{"formula": "cubic ordered Na2Se0.75S0.25", "sg": "Pm-3m, No. 221", "xc": "r²SCAN", "mean lattice thermal conductivity at 300 K [W/(m K)]": 3.691, "mean lattice thermal conductivity at 300 K with a single isotope of each element [W/(m K)]": 3.725}
{"formula": "tetragonal intermetallic AgAl", "sg": "P42/mmc, No. 131", "xc": "optPBE-vdW", "volume [Å³ per atom]": 17.2, "measured": "AgAl (R-3m): volume = 17.18 Å³/atom (diffraction)"}
{"formula": "Rb2Li2Cd2SeS3", "sg": "C2", "xc": "r²SCAN", "hole mass (harmonic mean over directions) [m_e]": 0.832, "highest zone-centre vibration of the computed cell [cm⁻¹]": 361.6, "energy of mixing from RbLiCdS2 and RbLiCdSe2 in the I-4m2 structure [meV/atom]": 2.614}
{"formula": "wolframite-type InVO4", "case": "ε_biax = -0.75% in the (100) plane", "xc": "r2SCAN+SOC", "volume [Å³ per atom]": 10.9, "measured": "unstrained InVO4 (Cmcm): volume = 13.53 Å³/atom (diffraction)"}
{"formula": "tetragonal LaBi2O4Br", "sg": "P4/mmm, No. 123", "xc": "LAK", "remark": "doubtful: it includes the strain energy of another functional's geometry", "energy of formation [eV per atom]": -2.22}
{"formula": "AlB2-type ZrB2", "case": "+1% biaxial strain parallel to (10-10), zero out-of-plane strain", "xc": "r²SCAN", "density of states within about 0.2 eV of the Fermi level [states/eV per atom]": 0.099, "energy relative to the unstrained cell [meV/atom]": 3.955, "mean in-plane stress, positive in tension [GPa]": 6.023}
{"formula": "rhombohedral sodium lead mercury chloride Na2PbHgCl6", "sg": "R3, No. 146", "case": "uniaxial strain ε = +0.75% along [1-100]", "xc": "LDA", "volume [Å³ per atom]": 24.5}
{"formula": "trigonal HfZr2S2Se4", "sg": "P3m1, No. 156", "xc": "rVV10", "volume [Å³ per atom]": 24.9}
{"formula": "SrIr2O6", "sg": "P-31m", "case": "+5.4% shear strain between [11-20] and [1-100]", "xc": "GGA-PBEsol", "density of states within about 0.2 eV of the Fermi level [states/eV per atom]": 0.897, "largest spin moment on one atom [μB]": 0.000, "energy relative to the unstrained cell [meV/atom]": 4.456, "shear stress [GPa]": 1.941, "spin polarisation near the Fermi level [%]": 2.22}
{"formula": "YInO2S", "sg": "P4mm", "xc": "LAK", "energy of formation [eV per atom]": -2.57}
{"formula": "cubic zinc iridium sulfide ZnIr2S4", "sg": "Fd-3m, No. 227", "xc": "PET-OMAD-S (machine-learned potential)", "energy of formation [eV per atom]": -0.55}
{"formula": "Cd6TeS4Se", "sg": "Cm", "xc": "GGA-PBEsol", "remark": "doubtful", "mean electronic relative permittivity": 6.997, "long-wavelength refractive index (mean over directions)": 2.645}
{"formula": "tetragonal intermetallic MoVIr2", "sg": "P4/mmm, No. 123", "case": "fixed NbVIr2 cell", "xc": "HSE", "calculated band gap [eV]": 0.00}
{"formula": "Hf3TiGe2", "sg": "Fmm2", "xc": "PBEsol+DMFT", "largest lasting moment of a d shell in the paramagnet [μB]": 0.064, "largest instantaneous moment of a d shell [μB]": 1.617, "mass enhancement of the quasiparticles": 1.062}
{"formula": "ZrRuFePb", "sg": "F-43m", "case": "on the lattice of ZrRuFeSn", "xc": "r²SCAN", "net moment [μB per atom]": 0.00}
{"formula": "Cs2MgI2Cl2", "sg": "I4/mmm", "xc": "PBEsol+D3(BJ)", "volume [Å³ per atom]": 33.8}
{"formula": "CsAsTe2", "sg": "R3m", "xc": "PBEsol+D3(BJ)", "volume [Å³ per atom]": 33.3}
{"formula": "monoclinic Nb3VC2Si2", "sg": "Pm, No. 6", "xc": "HSEsol+SOC", "volume [Å³ per atom]": 12.9}
{"formula": "rhombohedral ordered Sc0.5Al0.5N", "sg": "R-3m, No. 166", "case": "-2.4% strain along the [11-20] axis, no transverse cell relaxation", "xc": "r2SCANh", "calculated smallest direct gap [eV]": 3.728}
{"formula": "rhombohedral intermetallic BaIr2Co", "sg": "R3m, No. 160", "xc": "MACE-MPA-0 (machine-learned potential)", "energy of formation [eV per atom]": -0.05}
{"formula": "tetragonal intermetallic VRuCu2", "sg": "P4/mmm, No. 123", "xc": "MACE-MPA-0 (machine-learned potential)", "remark": "without LO-TO splitting", "top optical phonon [cm⁻¹]": 238}
{"formula": "NaFe2IO6", "sg": "R3", "xc": "HISS", "remark": "without LO-TO splitting", "top optical phonon [cm⁻¹]": 763}
{"formula": "HfSnS2Se2", "sg": "Cm", "case": "-4.5% uniaxial strain along [001]", "xc": "HSE06+D3(BJ)", "volume [Å³ per atom]": 22.6}
{"formula": "tetragonal intermetallic Pt2Cu5Ni", "sg": "I4/mmm, No. 139", "case": "ε_biax = -2% in the (100) plane", "xc": "BEEF-vdW", "remark": "doubtful: the average over energy may be far from the value at the Fermi level itself, and can even change the other way", "density of states within about 0.2 eV of the Fermi level [states/eV per atom]": 0.721}